monoclinic AlFeLa2O6 (space group C2/m, monoclinic), Cd-on-Fe substitution (Cd_Fe), substituted fraction x = 1/4 by r2SCAN+rVV10 (remark: not the ground state) -> net spin moment of the cell 14 μB, largest spin moment on one atom 4.025 μB
rhombohedral AuYO2 (space group R-3m, rhombohedral), neutral Au vacancy (V_Au), 28-atom cell, μi = μi(pure element) by r2SCAN -> formation energy 1.6 eV
RbCoF3 (space group P4/mmm), Cu substituting for Co, 1 in 6 by PBEsol -> substitution energy 0.1 eV
rhombohedral GaCuPdCa (space group R3m, rhombohedral), neutral antisite Ca on the Pd sublattice (Ca_Pd), 32-atom simulation cell by HISS -> density of states within about 0.4 eV of the Fermi level 0.355 states/eV per atom
LaNiO2 (space group P4/mmm), Ce substituting for La, 1 in 8 by optB86b-vdW+SOC -> density of states within about 0.4 eV of the Fermi level 0.490 states/eV per atom, largest spin moment on one atom 0.472 μB, largest orbital moment on one atom, in size 0.123 μB
rhombohedral Zn4Mg3Se7 (space group R3m, rhombohedral) by r2SCAN+D4 -> calculated widest gap near the Fermi level 2.139 eV, calculated gap between filled and empty levels 2.139 eV
orthorhombic PtOF2 (space group Pca21, orthorhombic), two-dimensional (2D) nanosheet, 2 layers thick by rVV10 -> cleavage energy 0.4 J/m2
orthorhombic Pd2Ta (space group Immm, orthorhombic) by r2SCAN -> lattice constant a 2.875 Å, lattice constant b 3.842 Å, lattice constant c 8.439 Å; vs measured: a = 2.896, b = 3.79, c = 8.397 Å (diffraction, on the paper's own axes)
tetragonal Sc3Y4 (space group I4/mmm, tetragonal), (101) face, thickness t = 6.8 Å by PBEsol -> mean distance to the nearest neighbour 3.172 Å, distance between the film's outermost nuclei 6.263 Å, shortest distance between two atoms 3.032 Å
Hf3Te2 (space group I4/mmm) by r2SCAN+rVV10 -> lattice constant a 3.680 Å, lattice constant c 18.29 Å; vs measured: a = 3.684, c = 17.901 Å (cell quoted from ICSD entry 75936)
Nd2BiSb3O8I2 (space group I4mm) by PBEsol -> density 7.334 g/cm³, mean distance to the nearest neighbour 2.357 Å, lattice constant a 5.477 Å, lattice constant c 18.79 Å, mean distance from Bi to its 4 nearest neighbours 2.295 Å, mean distance from Sb to its 4 nearest neighbours 2.163 Å
Ca2AgCu4As3 (space group C222), Te substituting for As (4-fold site), 1 in 9 by LDA (remark: doubtful: it includes the strain energy of another functional's geometry) -> substitution energy 0.1 eV
tetragonal AlZr4As (space group P4/mcc, tetragonal), (101) face, thickness t = 6.3 Å by HSE06 -> density of states within about 0.2 eV of the Fermi level 0.609 states/eV per atom
tetragonal Ag4Au (space group I4/mmm, tetragonal) by PET-OMat-S (machine-learned potential) (remark: without LO-TO splitting) -> highest zone-center phonon frequency 151 cm-1
orthorhombic RuB (space group Immm, orthorhombic), (100) face, thickness t = 4.3 Å by r2SCAN -> surface energy 2.7 J/m2
orthorhombic Zn4BeSe3Te2 (space group Imm2, orthorhombic), (100) face, thickness t = 4.0 Å by MS-PBEl -> ionization energy 5.4 eV
hexagonal Nb3S4 (space group P63/m, hexagonal), Ta-on-Nb substitution (Ta_Nb), substituted fraction x = 1/12 by PBEsol -> density of states within about 0.4 eV of the Fermi level 0.399 states/eV per atom
ordered SnS1.5Te0.5, Sb-on-S substitution (Sb_S) (site 2 of 3) in a sheet, substituted fraction x = 1/18 by r2SCAN+SOC (remark: doubtful) -> work function 5.7 eV
CaF2-type NiSi2, (311) face, thickness t = 19.5 Å by LDA -> work function 5.1 eV; vs measured: NiSi2 (Fm-3m): work function 5.03 eV
triclinic YCs3F6 (space group P-1, triclinic), neutral F vacancy (V_F) (site 3 of 3), 30-atom cell, μi = μi(pure element) by vdW-DF-C09 (remark: doubtful: it includes the strain energy of another functional's geometry) -> formation energy 6.7 eV
monoclinic InHBr (space group C2/m, monoclinic), (001) face, thickness t = 13.4 Å by PET-OMAD-S (machine-learned potential) -> surface energy 0.1 J/m2
Hf4SnSe9Te (space group Cm), sheet, 1 layer by r2SCAN+D3(BJ) -> ionization energy 5.6 eV
TiWPt2Al4 (space group Pmm2), Pb substituting for Al (site 2 of 4), 1 in 16 by AM05 (remark: doubtful: it includes the strain energy of another functional's geometry) -> substitution energy 2.5 eV
trigonal KCs2I3 (space group P-3m1, trigonal) by r2SCAN+SOC -> mean electron effective mass 0.36 m_e
monoclinic NiPdCo (space group C2/m, monoclinic) by PBEsol -> net magnetic moment 0.9 μB/atom
orthorhombic Pd2GdSi (space group Pnma, orthorhombic), (100) face, thickness t = 3.7 Å by HSE06 -> net magnetic moment 1.8 μB/atom
monoclinic Ga6PAs4Sb (space group Cm, monoclinic), neutral Ga vacancy (V_Ga) (site 1 of 6), 36-atom simulation cell by LDA -> calculated gap between filled and empty levels 0.000 eV
orthorhombic RhMo2Ta3 (space group Cmmm, orthorhombic), (010) face, thickness t = 20.1 Å by r2SCAN -> work function 4.8 eV
MoSnSe4, Br-on-Se substitution (Br_Se) (next to 2 Mo and 1 Sn) in a sheet, substituted fraction x = 1/24 by PBEsol -> calculated gap between filled and empty levels 0.000 eV
orthorhombic Mo2TiWSe8 (space group Pmm2, orthorhombic), neutral Se vacancy (V_Se) (next to 2 Mo and 1 Ti), 24-atom simulation cell by r2SCAN+rVV10 -> mean outward shift of the defect site's first shell of neighbours 0.189 Å, largest shift of a host atom 0.476 Å
cubic MnUBa2O6 (space group Fm-3m, cubic), neutral antisite U on the Mn sublattice (U_Mn), 40-atom simulation cell by HSE06 -> calculated gap between filled and empty levels 1.071 eV, net spin moment of the cell 19 μB, largest spin moment on one atom 4.492 μB
Cu3Au-type Ni3Mn, Zn-on-Mn substitution (Zn_Mn), substituted fraction x = 1/8 by HSE06 -> density of states within about 0.4 eV of the Fermi level 0.354 states/eV per atom, spin polarisation near the Fermi level -38.16 %, net spin moment of the cell 42.29 μB, largest spin moment on one atom 3.911 μB